DFT results

PBE gives Li2NaTlCl6 (Pmm2, No. 25) (at 4.5 GPa) a calculated VBM–CBM gap of 0.75 eV.
In the lab, NbLiO3 (hexagonal, R3c) shows a formation enthalpy of -1365.2 kJ/mol (298 K). PBE predicts that NbLiO3 (Pm-3m, No. 221) (remark: doubtful: it includes the strain energy of another functional's geometry) has a formation energy of -2.38 eV atom⁻¹.
rev-vdW-DF2 gives Sn4Si4C5Ge3 (P3m1) (+2.4% biaxial strain in the (0001) plane, other dimensions held) a mean density of states in a window of roughly ±0.4 eV centred on EF of 0.165 states/eV per atom and a mean in-plane normal stress in the tension-positive convention of 4.878 GPa.
PBE gives NbHfO4 (P2_1, No. 4) a mean density of states in a window of roughly ±0.4 eV centred on EF of 0.469 states/eV per atom.
PBEsol predicts that cubic perovskite MgCsF3 (-3% uniaxial strain along [111]) has an effective mass of electrons of 0.43 m_e.
PBEsol+D3 predicts that Mg4GeSiO8 (P3m1, No. 156) (+1.6% uniaxial strain along [0001], other dimensions held) has a calculated minimum direct band gap of 3.752 eV.
PBEsol gives InGaAsP (R3m) an elastic stiffness constant C44 of 31.55 GPa, a νH of 0.274, a Vickers hardness (empirical model) of 5.262 GPa, a longitudinal wave speed cL in a polycrystal of 4.724 km/s, a S-wave velocity of the polycrystalline material of 2.636 km/s and a θD from the mean sound velocity of 302.7 K.
PBE gives ZnBe3O4 (Amm2, No. 38) a VRH shear modulus G of 80.39 GPa, a Young's modulus (Voigt–Reuss–Hill average) of 208.0 GPa and a direction-averaged hole mass mh (harmonic mean) of 1.345 m_e.
PBEsol gives Mn3O4 (Fdd2) (-0.8% uniaxial strain along [001]) (remark: doubtful) a direction-averaged hole mass mh (harmonic mean) of 3.616 m_e.
PBE predicts that TaN (P6_3mc, No. 186) has a mean density of states in a window of roughly ±0.2 eV centred on EF of 0.206 states/eV per atom and an average Fermi velocity of 3.236 10⁵ m/s.
PBE0@PBE gives cubic ZrSrO3 (Pm-3m, No. 221) (at 1.5 GPa) a calculated minimum direct band gap of 6.286 eV.
PBE gives PdPt (P4/mmm, No. 123) (on the lattice of PtAu) an average nearest-neighbor distance ⟨dNN⟩ of 2.841 Å and an average Pd-site bond length (12 nearest neighbors) of 2.870 Å.
PBE gives CePbGa2O6 (R32) (on the lattice of CePbAl2O6) an average nearest-neighbor distance ⟨dNN⟩ of 2.015 Å and an average Ga-site bond length (6 nearest neighbors) of 1.950 Å.
PBE+D3(BJ) predicts that Nb2S3Se (P3m1, No. 156) has an a-axis length of 3.331 Å, a c-axis length of 12.05 Å, a D_calc of 5.176 g/cm3, an average nearest-neighbor distance ⟨dNN⟩ of 2.484 Å, a minimum first-shell coordination distance d_min of Nb of 2.449 Å and a longest center-to-vertex distance in the Nb coordination polyhedron of 2.596 Å.
MACE-MPA-0 (machine-learned potential) gives Mg3Si2GeSb6 (P31m, No. 157) a formation energy of 0.03 eV atom⁻¹.
PBEsol predicts that NASICON-type Sn2RbP3O12 (+1.6% uniaxial strain along [0001]) has a strain-induced change in total energy of 1.231 meV per atom and a uniaxial stress σ (positive in tension) of 1.960 GPa.
In the lab, TaAgO3 (R3c) shows a volume of 12.10 Å³/atom (diffraction). PBEsol predicts that TaAgO3 (R-3c, No. 167) has a volume per atom of 12.0 Å^3/atom.
LDA predicts that ZnSnO2 (P4mm) has a direction-averaged hole mass mh (harmonic mean) of 0.955 m_e.
PW91 gives SiGe (Imm2, No. 44) (+0.8% uniaxial strain along [100]) a calculated minimum direct band gap of 0.417 eV.
PBEsol predicts that Gd2AsO2 (I4/mmm, No. 139) has a net magnetic moment μ of 2.79 Bohr magnetons per atom.
EAM (force field) predicts that WTa (Cmmm, No. 65) (-1.5% uniaxial strain along [100]) has a min. optical phonon freq. at Γ (imag. as negative) of 98.20 cm⁻¹.
SevenNet-0 (machine-learned potential) predicts that SiCO4 (P2, No. 3) has a volume per atom of 9.9 Å^3/atom.
revPBE gives LaYCr2O6 (R3) (+2% uniaxial strain along [0001]) a calculated VBM–CBM gap of 1.55 eV.
PET-OMat-S (machine-learned potential) gives Pb5C4Ge (Imm2, No. 44) a VRH shear modulus G of 41.51 GPa, a Young's modulus (Voigt–Reuss–Hill average) of 103.3 GPa, a νH of 0.244, a longitudinal wave speed cL in a polycrystal of 3.707 km/s, a S-wave velocity of the polycrystalline material of 2.156 km/s and a θD from the mean sound velocity of 256.1 K.